DFT results

wurtzite zinc monoxide [P6₃mc] by r2SCAN meta-GGA → volume 11.9 Å³/atom; vs lab value: volume 11.80 Å³/atom (diffraction)
SnSiO₄ [P2₁] by rigid-ion Morse (force field) (remark: doubtful: it relaxed to a cell whose proportions differ from the given one's by over 8%) → volume 14.5 Å³/atom
Na₅MnO₅ [C2/c], moments aligned ferromagnetically by DFT (PBEsol) → volume 12.9 Å³/atom
hafnium titanate [C2/m], under biaxial strain of +1.6% in the (001) plane by DFT (PBEsol) → volume 12.8 Å³/atom
CuPt-ordered InGaSb₂, under biaxial strain of +2.4% in the (0001) plane by PBE+D3 → volume 34.1 Å³/atom
NiGeC [F4̄3m] by BLYP → volume 13.0 Å³/atom
In₅As₂Sb₃ [R3m], pressure: 0.5 GPa by DFT (PBEsol) → volume 32.2 Å³/atom
NiAgIn [P6₃/mmc] by DFT (PBE) → volume 17.1 Å³/atom
VCr₂ [P3̄m1] by PET-OMat-S (machine-learned potential) → volume 12.5 Å³/atom
cubic dimagnesium germanide, pressure: 1 GPa by PET-OMAD-S (machine-learned potential) → volume 21.0 Å³/atom
NbWMo2S8 [Imm2], +1% biaxial strain in the (010) plane by PBE+D3(BJ) → volume 17.9 Å³/atom
zirconium(IV) silicate [I4₁/amd], under biaxial strain of +1.5% in the (100) plane by PET-OMAD-S (machine-learned potential) → volume 11.1 Å³/atom; vs lab value: unstrained ZrSiO4 (I41/amd): volume 10.86 Å³/atom (diffraction)